| Compound | Symmetry | experiment | Theory | Result |
|---|---|---|---|---|
| Li2Lu3Ge3 | Cmcm, No. 63 | - | r2SCAN | magnetisation μ0M 0.067 T; spin polarization at EF 9 % |
| FrMgAlF6 | Imma | - | r2SCAN | valence-band separation Ev1 − Ev2 0.00 eV |
| C2H8AuBrN4S2 | C2/c | volume = 12.94 Å³/atom (diffraction) | r2SCAN+rVV10 | volume 12.3 Å3/atom |
| Rh2S3 | R-3c | Rh2S3 (Pbcn): density = 6.4 g/cm³ (298 K) | r2SCAN | shear modulus μ 80.3 GPa; Young's modulus E 205 GPa; ν 0.28; calculated density 6.14 g cm⁻³; modulus of hydrostatic compression 153 GPa; universal anisotropy index A^U 0.64 |